Computed values

Within r2SCAN meta-GGA, CuZrSiAs in P4/nmm, no. 129 is found to have a r2SCAN square-wire resistivity ρ (w = 8 nm, T = 300 K) of 47.7 uOhm cm. TlSr2CaCu2O7 in P4/mmm was studied in r2SCAN+rVV10, where its transport spin polarisation P_t (negative for minority spin) equals 0.0 %, its rms Fermi velocity equals 4.56 10⁵ m/s, its lowest plasma frequency ω_p along any direction equals 0.54 eV, its ρλ equals 37.8 10⁻¹⁶ Ω m², its resistivity–mean free path product along the most favorable axis equals 26.2 10⁻¹⁶ Ω m² and its ρλ figure of merit along the least favorable axis equals 348.1 10⁻¹⁶ Ω m². Ni5PdGaTe2 in I4mm was studied in PBEsol with the coupling to phonons, where its Sommerfeld coefficient equals 12.06 mJ/(mol K²). Within DFT (PBE), Zr6MoPb2 in P-62m is found to have a net magnetic moment μ of 0.0 Bohr magnetons per atom. AlZnYbH in P4/nmm, no. 129 was studied in r2SCAN meta-GGA, where its net magnetic moment μ equals 0.0 Bohr magnetons per atom. Be2CuBS4 in Pmn2_1, no. 31 was studied in HSE06 hybrid DFT, where its theoretical E_gap equals 3.7 eV. Within an independent-particle absorption spectrum (r2SCAN+D4, shifted to HSE06's gap), tungsten dichloride dioxide (WO2Cl2) in Pmc2_1, no. 26 (remark: by direct transitions alone, 0.30 eV above the indirect gap) is found to have an optical absorption edge taken at α = 1 μm⁻¹ of 3.56 eV. Within DFT (PBEsol), RhLi7 in Fm-3m, no. 225 is found to have a cell volume per atom of 15 Å³ per atom. Within r2SCAN meta-GGA, ZnAgTm in Pnma, no. 62 (remark: 4f moments left out) is found to have a net magnetic moment μ of 0.0 Bohr magnetons per atom. Within r2SCAN+rVV10, NbScTe2 in P-6m2, no. 187 is found to have a ΔE_f of -0.8 eV per atom. Within r2SCAN, from the optical spectrum, Y2Mg2Zn in I4/mmm is found to have a free-carrier plasma frequency ω_p of 3.46 eV. Within r2SCAN, for the best-conducting or the mean polarisation, Ti3AlC in Pm-3m is found to have a lowest plasmon energy ħω_p (highest-conductivity or averaged polarization) of 17.05 eV. Within r2SCAN meta-GGA, potassium tetrabromoaluminate (KAlBr4) in Pnna, no. 52 is found to have a density of 3.11 g/cm3, an energy above the convex hull of competing phases of -46 meV per atom and an E_coh per atom of 3.22 eV per atom. Measurements on AlPO4 (phase not stated) find a static permittivity of 3 (microwave dielectric ceramic). aluminum phosphate (AlPO4) in C222_1, no. 20 was studied in r2SCAN+rVV10, where its static dielectric constant ε_0 equals 4. CsLiTlVO4 in Cmc21 was studied in r2SCAN+rVV10, where its net magnetic moment μ equals 0.0 Bohr magnetons per atom. Within Boltzmann equation in PET-MAD, on a structure that the potential relaxed and DFT didn't, BiKO2 in C2/c, no. 15 (temperature: 300) is found to have a MLIP-BTE fraction of phonon thermal conductivity arising from intermode tunneling at room temperature of 10 %, a fractional four-phonon scattering rate Γ_4/Γ_tot of heat-carrying phonons at room temperature from the Boltzmann transport equation (BTE) using an ML interatomic potential of 10 % and a thermal-conductivity-weighted median phonon mean free path at room temperature from the BTE with a machine-learning interatomic potential of 21.9 nm. GaLiRb2F6 in Fm-3m, no. 225 was studied in r2SCAN meta-GGA, where its density equals 4.43 g/cm3, its energy above the convex hull of competing phases equals 10 meV per atom and its E_coh per atom equals 4.21 eV per atom. Ag3RbCs2As2 in R-3m, no. 166 was studied in HSE06 hybrid DFT, where its theoretical E_gap equals 2.0 eV. Within HSE06 with spin-orbit coupling where it matters, averaged at 300 K, molybdenum ditelluride (MoTe2) in P6_3/mmc, no. 194 is found to have an avg. m_h* at the HSE06 level of 1.23 m0. Within r2SCAN+rVV10, from the optical spectrum, PtCaN in Amm2, no. 38 is found to have a free-carrier plasma frequency ω_p of 5.47 eV. RuCoCaAs2 in I-4m2, no. 119 was studied in DFT (PBEsol), where its phonon-limited (1/ρ)(dρ/dT) at room temperature equals 0.35 % per K. sodium stannate (Na2SnO3) in C2/m, no. 12 was studied in r2SCAN meta-GGA, where its electronic part of the relative permittivity (ε_el) equals 3.21, its lowest optical phonon frequency equals 118 cm⁻¹, its wavenumber of the highest vibrational mode at the Brillouin zone center with TO–LO splitting equals 605 cm⁻¹ and its in-phase vibration frequency of Na and its periodic replicas equals 231 cm⁻¹. CsAu(IO3)4 in P1 (wavelength: 1064) was studied in crystal optics for second-harmonic generation (r2SCAN's bands, shifted to HSE06's gap), where its spatial walk-off in the optimum phase-matching direction for SHG of 1064 nm light equals 7.5 degrees, its Δn at 1064 nm equals 0.244 and its minimum phase-matchable second-harmonic wavelength λ_SH equals 361 nm. Within r2SCAN+rVV10, NaCl-type scandium phosphide is found to have a net magnetic moment μ of 0.0 Bohr magnetons per atom. BeCu3Li2 in P4/mmm, no. 123 was studied in PBEsol with the coupling to phonons, where its Sommerfeld coefficient equals 5.82 mJ/(mol K²). Within DFT (PBEsol), Cs2PoSeS in Imm2 is found to have a cell volume per atom of 35 Å³ per atom. Within r2SCAN+rVV10, Ra2SbI in R-3m, no. 166 is found to have a net magnetic moment μ of 0.0 Bohr magnetons per atom. ReAsTe in Pmn2_1, no. 31 was studied in r2SCAN meta-GGA, where its theoretical E_gap equals 0.1 eV. Sn2Pd in Fm-3m, no. 225 was studied in r2SCAN, for the best-conducting or the mean polarisation, where its lowest plasmon energy ħω_p (highest-conductivity or averaged polarization) equals 13.35 eV. α-tetraphosphorus tetrasulfide in C2/c, no. 15 was studied in r2SCAN+rVV10, where its net magnetic moment μ equals 0.0 Bohr magnetons per atom. Measurements on CaZn2N2 (P-3m1) find a band gap of 1.92 eV (trigonal, isostructural to CaMg2N2, ceramic, 300 K, photoluminescence). CaZn2N2 in P-3m1 was studied in G0W0 with spin-orbit coupling, where its theoretical E_gap equals 1.9 eV. Within r2SCAN meta-GGA, NbZr3C2N2 in R-3m, no. 166 is found to have a density of 7.18 g/cm3, an energy above the convex hull of competing phases of 6 meV per atom, an E_coh per atom of 7.45 eV per atom and a DOS at the Fermi level of 0.30 per eV per atom.